Simulation summary

rock-salt cesium iodide, +3% equibiaxial strain in (001), other strain components zero
functional: PBE+D3(BJ)+SOC
lowest optical phonon at the zone centre (negative if imaginary): 52.15 cm⁻¹

selenium (C2/m, #12)
functional: PBE+D3(BJ)
volume: 22 Å³ per atom
observed: Se (P21/c): volume 29.25 Å³/atom (150 K, diffraction)

Hg2ZnTe3 (C2, #5), -0.5% uniaxial deformation along [100]
functional: PBE
volume: 32 Å³ per atom

SiSn (R3m, #160), -2.25% uniaxial deformation along [11-20]
functional: MACE-MPA-0 (machine-learned potential)
energy relative to the unstrained cell: 2.604 meV/atom
uniaxial stress, positive in tension: -1.342 GPa

W4Se5S3 (Cm, #8), -2.4% (100) biaxial strain
functional: GFN1-xTB (tight binding)
volume: 17 Å³ per atom

W2MoCrN4 (P3m1), +1% biaxial strain in the (10-10) plane
functional: PBE
remark: doubtful
lattice constant c: 11.29 Å
density: 11.97 g/cm³
mean distance to the nearest neighbour: 2.133 Å
shortest distance from Cr to its first shell of neighbours: 2.054 Å
longest distance from Cr to its first shell of neighbours: 2.166 Å
strain normal to the (10-10) plane: -0.593 %

Ti2Pt2SiGe (P-4m2), -1.6% biaxial strain in the (001) plane
functional: PBE
volume: 17 Å³ per atom

HfZrNb2O8 (Pm, #6)
functional: PBEsol
lattice constant a: 5.348 Å
lattice constant b: 3.279 Å
lattice constant c: 7.809 Å
density: 7.396 g/cm³
mean distance to the nearest neighbour: 2.065 Å
β of the conventional cell: 106.9 °

GeBi2Ga2Te7 (P3m1, #156), external pressure of 3 GPa
functional: rev-vdW-DF2
remark: doubtful: the average over energy may be far from the value at the Fermi level itself, and can even change the other way
density of states within about 0.4 eV of the Fermi level: 0.366 states/eV per atom

Ga2Al2N3As (Cm, #8), -0.75% uniaxial deformation along [001]
functional: PBE
longest distance from As to its first shell of neighbours: 2.306 Å
mean transverse strain: 0.192 %

EuSrVO4 (I4mm)
functional: PET-OMat-S (machine-learned potential)
volume: 14 Å³ per atom

CsGeBrI2 (Pmm2, #25)
functional: PET-MAD-S 1.6 (machine-learned potential)
volume: 42 Å³ per atom